Q: What does DFT-PBEsol give for tetragonal V5Pd (space group P4/mmm, No. 123)?
A: The volume is 13.3 Å³ per atom.

Task: estimate the r2SCAN+D3(BJ) result for monoclinic BiAs7S12 (space group Pm, No. 6) (+1.6% biaxial strain in the (010) plane).
Answer: volume 23.0 Å³ per atom

When C2N4O4S3 (C2/c) at ambient pressure is measured, the volume is 15.61 Å³/atom (293 K, diffraction).
Task: estimate the rVV10 result for monoclinic C2N4O4S3 (space group C2/c, No. 15) (at 4.5 GPa).
Answer: volume 12.6 Å³ per atom

Task: estimate the DFT (LDA) result for TaRhCoPt (space group Pmmm) (-0.5% uniaxial strain along [001]).
Answer: volume 13.4 Å³ per atom

Q: What does DFT-PBEsol give for monoclinic Ag2MgGeSe3Te (space group Cm, No. 8)?
A: The volume is 26.6 Å³ per atom.

Task: estimate the DFT-PBEsol result for tetragonal Co2ZrSi2 (space group I4/mmm, No. 139).
Answer: volume 13.1 Å³ per atom

Measurements on Pd3Sn (Pm-3m) find a volume of 15.71 Å³/atom (diffraction).
Q: What does BEEF-vdW give for L12 Pd3Sn?
A: The volume is 16.9 Å³ per atom.

Q: What does rev-vdW-DF2 give for monoclinic GeBiSbTe4 (space group Cm, No. 8) (-1.2% biaxial strain in the (100) plane)?
A: The volume is 32.0 Å³ per atom.

Q: What does DFT-HSE06 give for trigonal SrCu2SnSb2 (space group P-3m1, No. 164)?
A: The volume is 25.0 Å³ per atom.

Task: estimate the DFT (LDA) result for tetragonal Ni5GaP (space group P4/mmm, No. 123).
Answer: volume 10.9 Å³ per atom

Task: estimate the DFT-HSE06 result for orthorhombic Ru6Cd5P (space group Immm, No. 71) (at 10 GPa).
Answer: volume 15.1 Å³ per atom

Task: estimate the PET-OMat-S (machine-learned potential) result for tetragonal Ba2PH (space group P4/nmm, No. 129).
Answer: volume 28.3 Å³ per atom

Task: estimate the SevenNet-l3i5 (machine-learned potential) result for trigonal Ca2PdAu3In2 (space group P3m1, No. 156) (at 2 GPa).
Answer: volume 22.0 Å³ per atom

As measured, LaFeO3 (Pnma) has a volume of 12.14 Å³/atom (275 K, diffraction).
Q: What does SevenNet-0 (machine-learned potential) give for cubic perovskite LaFeO3?
A: The volume is 12.4 Å³ per atom.

Task: estimate the DFT-PBEsol result for trigonal KMgBiBr6 (space group P312, No. 149) (at 3 GPa).
Answer: volume 29.9 Å³ per atom

Q: What does MACE-MPA-0 (machine-learned potential) give for trigonal TiMoVO6 (space group P-31c, No. 163)?
A: The volume is 11.0 Å³ per atom.

Q: What does r2SCAN+D3(BJ) give for orthorhombic Lu2SeO5 (space group Aem2, No. 39)?
A: The volume is 13.6 Å³ per atom.

In experiments on Bi3Se4 (R-3m) at ambient pressure, the volume is 29.67 Å³/atom (diffraction).
Q: What does rev-vdW-DF2 give for Bi3Se4 (space group R-3m) (at 2 GPa)?
A: The volume is 27.8 Å³ per atom.

Q: What does DFT-r2SCAN give for triclinic CsGeTaS5 (space group P-1, No. 2) (at 2 GPa)?
A: The volume is 24.7 Å³ per atom.

Task: estimate the DFT (LDA) result for Ir2Cu3Al3 (space group P3m1) (+1.5% biaxial strain in the (0001) plane).
Answer: volume 14.1 Å³ per atom

Q: What does DFT-r2SCAN give for orthorhombic Sr3C (space group Cmme, No. 67)?
A: The volume is 37.0 Å³ per atom.

Q: What does SevenNet-l3i5+D3(BJ) (machine-learned potential) give for trigonal Cd3SSe2 (space group P3m1, No. 156)?
A: The volume is 27.6 Å³ per atom.

Task: estimate the PET-MAD-S 1.6 (machine-learned potential) result for cubic Cs2AgRhF6 (space group Fm-3m, No. 225).
Answer: volume 17.4 Å³ per atom

Task: estimate the SevenNet-l3i5 (machine-learned potential) result for V2Os (space group P-3m1).
Answer: volume 13.6 Å³ per atom